Computed values

Within PBEsol, In2BiS4 in Imma (remark: doubtful: the average over energy may be far from the value at the Fermi level itself, and can even change the other way) is found to have a density of states within about 0.4 eV of the Fermi energy of 0.257 states/eV per atom. Sn₂Rh in Cmce (+1% [100] uniaxial strain) was studied in HSE06 (remark: doubtful: the average over energy may be far from the value at the Fermi level itself, and can even change the other way), where its density of states within about 0.4 eV of the Fermi energy equals 0.288 states/eV per atom. Within SOGGA, Nb₆HfC₂N₅ in Imm2 is found to have a density of states within about 0.4 eV of the Fermi energy of 0.416 states/eV per atom. CuMoTi₆ in I4/mmm was studied in r2SCAN, where its density of states within about 0.4 eV of the Fermi energy equals 1.194 states/eV per atom. Bi₂Cu₄Ni₅Sb in P3m1 (in the unit cell of Ni₅Cu₄Sn₂Sb) was studied in PBEsol, where its density of states within about 0.4 eV of the Fermi energy equals 0.496 states/eV per atom. NiPd₂ in Pnma (FM state) was studied in PBEsol, where its density of states within about 0.4 eV of the Fermi energy equals 1.519 states/eV per atom, its degree of spin polarisation around E_F equals -45.89 % and its largest local spin magnetic moment μ_spin equals 0.805 μ_B. WAl12 in Im-3 was studied in PBEsol, where its density of states within about 0.4 eV of the Fermi energy equals 0.343 states/eV per atom. Within r²SCAN+SOC, Ti3ZrBi2P2 in P-6m2 is found to have a density of states within about 0.4 eV of the Fermi energy of 0.501 states/eV per atom. ordered Hf₀.₅Zr₁.₅PbAs in P3m1 was studied in r²SCAN+rVV10+SOC, where its density of states within about 0.4 eV of the Fermi energy equals 0.660 states/eV per atom. Within r2SCAN, RuPtNi4Si6 in Pmm2 is found to have a density of states within about 0.4 eV of the Fermi energy of 0.229 states/eV per atom. Within HSE06, Al₄YLaCa₂Si₄ in C2/m is found to have a density of states within about 0.4 eV of the Fermi energy of 0.329 states/eV per atom. Within LAK, ordered Sn₀.₇₅Si₀.₇₅Ge₀.₅C in Cm ((001) plane strained biaxially by -1.6%) is found to have a density of states within about 0.4 eV of the Fermi energy of 0.112 states/eV per atom. Al₃CuLiNiY₃ in P6̄2c ((0001) plane strained biaxially by +0.8%) was studied in PBEsol, where its density of states within about 0.4 eV of the Fermi energy equals 0.804 states/eV per atom, its strain energy per atom equals 0.572 meV/atom and its average of the two in-plane principal stresses (tension taken as positive) equals 0.678 GPa. SrMnNiGa2 in C2 was studied in HSE06, where its density of states within about 0.4 eV of the Fermi energy equals 0.386 states/eV per atom, its degree of spin polarisation around E_F equals 4.45 % and its largest local spin magnetic moment μ_spin equals 3.953 μ_B. Within TM, In6NSb2PAs2 in Cm (+2.4% biaxial strain in the (001) plane) is found to have a density of states within about 0.4 eV of the Fermi energy of 0.138 states/eV per atom. Within PBEsol, Ti5Pb3 in P63/mcm (+2.4% uniaxial strain along [0001]) is found to have a density of states within about 0.4 eV of the Fermi energy of 1.082 states/eV per atom, a strain energy per atom of 5.876 meV/atom and a longitudinal stress in uniaxial tension (+) or compression (−) of 4.197 GPa. Within r2SCAN, L10 MnPt (+3% biaxial strain parallel to (100), zero out-of-plane strain) (remark: doubtful: the run may have ended in a false, metastable or unconverged electronic or spin state) is found to have a density of states within about 0.4 eV of the Fermi energy of 0.350 states/eV per atom. Ti₅Sc₃N₈ in R3̄m was studied in AM05, where its density of states within about 0.4 eV of the Fermi energy equals 0.359 states/eV per atom. AlGa₂N₂Sb in P6₃mc (at 0.5 GPa) was studied in rev-vdW-DF2 (remark: doubtful), where its density of states within about 0.4 eV of the Fermi energy equals 0.203 states/eV per atom. Within SG4, Sn₃AuPd₅ in P6₃/mcm (at 7.5 GPa) is found to have a density of states within about 0.4 eV of the Fermi energy of 0.326 states/eV per atom. Within r2SCAN, Al₅Ga₃N₇P in P3m1 (sheared by +1.5% between the [11̄00] and [0001] axes) is found to have a density of states within about 0.4 eV of the Fermi energy of 0.056 states/eV per atom, a strain energy per atom of 0.727 meV/atom and a σ_shear of 1.320 GPa. Within r2SCAN, ordered Y₃Ru₂Zn₀.₅Cd₀.₅ in P4/mmm is found to have a density of states within about 0.4 eV of the Fermi energy of 0.601 states/eV per atom. güggenite (Cu₂MgO₃) was studied in SCAN, where its density of states within about 0.4 eV of the Fermi energy equals 0.348 states/eV per atom. FeAl in Pnma was studied in r2SCAN, where its density of states within about 0.4 eV of the Fermi energy equals 0.520 states/eV per atom, its degree of spin polarisation around E_F equals -45.23 % and its largest local spin magnetic moment μ_spin equals 2.460 μ_B. Experiment gives FeAl (Pm-3m) an ordered moment of 0 μB (for Fe).